Calculated properties

Crystal  Space group  Case  Theory  Remark  Incompressibility [GPa]  observed
In3Ga2AlP6  C222  -  PET-OMAD-S (machine-learned potential)  -  72  -
YB6  Pm-3m, no. 221  -  AM05  -  177  bulk modulus = 165.9 GPa (cubic CaB6-type, 300 K, synchrotron X-ray diffraction in diamond anvil cell)
PbSi4C5  I-4m2  -  PBEsol  -  193  -
KLaZr2O6  Pmm2, no. 25  -  PBEsol  -  144  -
perovskite-type YRh3B  Pm-3m  -  r2SCAN  -  198  -
NbP  I41md, no. 109  -  LAK  -  181  bulk modulus = 207 GPa (synchrotron XRD in a diamond anvil cell)
PbGeTi2O6  P4/mmm, no. 123  -  MACE-MPA-0 (machine-learned potential)  -  166  -
ZnSc2O4 spinel  -  -  MACE-MPA-0 (machine-learned potential)  -  158  -
L12 Fe3Pt  -  -  PET-OMat-S (machine-learned potential)  -  133  -
SnGe  P63/mmc  -  GFN1-xTB (tight binding)  doubtful: it relaxed to a cell whose proportions differ from the given one's by over 8%  99  -
CdSnGe2O4  I4mm, no. 107  -  LDA  -  76  -
ordered PdGe0.5Si0.5  P21/m, no. 11  -  PET-OMat-S (machine-learned potential)  -  133  -
HfTi5N6  P-6m2, no. 187  -  MACE-MPA-0 (machine-learned potential)  -  265  -
LiFeF4  Cmmm, no. 65  -  PBE  not the ground state  53  -
Se  P3121, no. 152  -  PBE+D3(BJ)  -  28  bulk modulus = 9.1 GPa (hexagonal, 298 K)
SrBaZr2O6  I-42m  -  rigid-ion Morse (force field)  -  158  -
SiGe  Cm  -  PBEsol  -  82  -
Mg3HgSeSTe2  P3m1  -  MACE-MPA-0 (machine-learned potential)  -  39  -
Ge2ScSbTe5  R3m, no. 160  -  rev-vdW-DF2  -  31  -
Hf3ZrS5Se3  Pm  -  PET-OMAD-S+D3(BJ) (machine-learned potential)  -  46  -
Li2InHg  Fm-3m, no. 225  at p = 2 GPa  PBEsol  -  48  -
Cd3PbS4  Pm-3m  -  PBEsol  -  75  -
Hf2SiGeO8  I-4, no. 82  -  MACE-MPA-0+D3(BJ) (machine-learned potential)  -  234  -
hexagonal Na3P  -  -  PBEsol  -  26  bulk modulus = 26.5 GPa (hexagonal Na3As-type, powder, 300 K, XRD pressure-volume data)